DFT results

formula	space group	system	experimental value	functional	result
Sr3(BO3)2	R-3c	-	-	r2SCAN+rVV10	volumetric mass density 4.33 g/cm³; decomposition energy ΔE_d (compound minus competing phases) -86 meV per atom; cohesive energy (E_coh) 6.35 eV per atom
Ti2MoIn	No. 123	-	-	r2SCAN	volumetric mass density 7.32 g/cm³; decomposition energy ΔE_d (compound minus competing phases) -87 meV per atom; cohesive energy (E_coh) 4.64 eV per atom; DOS at E_F 0.66 per eV per atom
Mg3Se2S	No. 9	-	-	DD-RSH-CAM with spin-orbit coupling	calculated lowest direct band-to-band transition energy minus band gap in DD-RSH-CAM 0.00 eV
hexagonal Ni3Sn	-	-	-	r2SCAN	bulk modulus B_0 187 GPa
zircon-type ZrSiO4	-	-	-	an optimally tuned hybrid (PBE-based)	short-range HFX fraction α_SR (tuned) 30.7 %; Wannier spread Ω of the orbital used for tuning 0.99 Å²
Ge26SiTe27	No. 225	spin-paired calculation	-	HSEsol	volumetric mass density 6.36 g/cm³
Cs8In2O7	No. 14	(100) slab	-	r2SCAN	surface formation energy 0.28 J/m^2
Pu2O2Te	No. 139	-	-	r2SCAN	V/N 20.3 Å3/atom
Bi2S	No. 164	-	-	r2SCAN+rVV10	bulk modulus B_0 38 GPa
GeBr2F2	No. 15	-	-	HSE06	calculated E_gap 4.84 eV
Sc2V3O8	No. 2	-	-	r2SCAN+U	bulk modulus B_0 188 GPa
Ba5Cr5O14	No. 164	-	ordered moment 0.9 μB (5-layer polytype, for Cr, 5 K, neutron powder diffraction)	r2SCAN	maximum local moment m_max 2.26 Bohr magnetons; saturation magnetization 0.00 T; lowest energy among non-FM spin configurations, referenced to FM -83 meV per magnetic atom
Ho6P5	No. 12	-	-	r2SCAN	elongation ratio of the Wulff shape 1; flatness of the equilibrium crystal shape 1.001; Wulff area ratio A_{hkl}/A_total for the dominant form 67 %; average surface energy γ_avg of the Wulff particle 0.87 J/m^2; nanoparticle formation energy (size 5 nm) -1.508 eV per atom; equilibrium morphology sphericity 0.81
Ag2HgGeSe2S2	No. 7	-	-	r2SCAN	G 14 GPa; Young's modulus 39 GPa
Ga2Se3	No. 15	-	Ga2Se3 (phase not stated): formation enthalpy -406 kJ/mol	r2SCAN	ΔH_f -0.65 eV per atom
Ga2Si2O7	No. 14	-	-	a learned potential, on slabs that it relaxed and DFT didn't	area-weighted surface energy of the Wulff shape (MLIP-relaxed slabs, no DFT relaxation) 1.16 J/m^2; surface area share of the dominant form in the equilibrium morphology (slabs relaxed by ML potential, not DFT) 42 %; flatness of the Wulff construction from slabs optimized with a machine-learned interatomic potential and not with DFT 1.37; Wulff shape elongation (MLIP-relaxed slabs, no DFT relaxation) 1.05; sphericity Ψ of the Wulff construction from slabs optimized with a machine-learned interatomic potential and not with DFT 0.855